First-principles data

orthorhombic calcium titanate in Pnma by DD-r²SCANH => theoretical direct gap Eg,dir 4.372 eV; vs measured: smallest direct gap = 3.5 eV (orthorhombic perovskite, Gamma-Gamma, approximate)
triclinic C6H14F2N2O10Sn2 in P-1, under 3 GPa pressure by r²SCAN+rVV10 => theoretical direct gap Eg,dir 2.808 eV
trigonal PtSn4S10 in P-3m1 by rev-vdW-DF2 => theoretical direct gap Eg,dir 1.449 eV
tetragonal B2PSb in I-42d, in the unit cell of B2PAs by WC => theoretical direct gap Eg,dir 0.841 eV
SbB4N5 in I-4 by PBEsol => theoretical direct gap Eg,dir 0.593 eV
S in C2/c, at 6 GPa by PBEsol0 => theoretical direct gap Eg,dir 3.626 eV
monoclinic InAl2BP4 in Cm by r²SCAN => theoretical direct gap Eg,dir 0.750 eV
monoclinic C5H4Br2OS2 in C2/c by evGW0@r²SCAN => theoretical direct gap Eg,dir 4.829 eV
CsLuZnF6 in P312, on the lattice of CsScZnF6 by r²SCAN => theoretical direct gap Eg,dir 5.990 eV
InGa5AsSb5 in P3m1, -1.2% uniaxial strain along [0001] by PBEsol0 => theoretical direct gap Eg,dir 1.099 eV
monoclinic indium oxide in C2/m, under 2 GPa pressure by HSE06 => theoretical direct gap Eg,dir 2.247 eV; vs measured: In2O3 (Ia-3) at ambient pressure: band gap = 2.6 eV
rhombohedral ordered SnS0.5Se0.25Te0.25 in R3m by r²SCAN50 (remark: doubtful) => theoretical direct gap Eg,dir 1.557 eV
monoclinic RbCdInI4Br2 in C2, -0.75% isotropic strain within the (001) plane by DD-RSH-CAM => theoretical direct gap Eg,dir 4.147 eV
cubic LiNbFeSn in F-43m, (001) in-plane biaxial strain of +1%, no out-of-plane cell relaxation by r²SCAN => theoretical direct gap Eg,dir 1.390 eV
Ag2ZnSiS4 in Pc by r²SCANh => theoretical direct gap Eg,dir 3.035 eV; vs measured: optical gap = 3.28 eV (at an unstated temperature, by diffuse reflectance spectroscopy)
cubic NaCaAs in F-43m, in the unit cell of NaCaP by LDA => theoretical direct gap Eg,dir 1.850 eV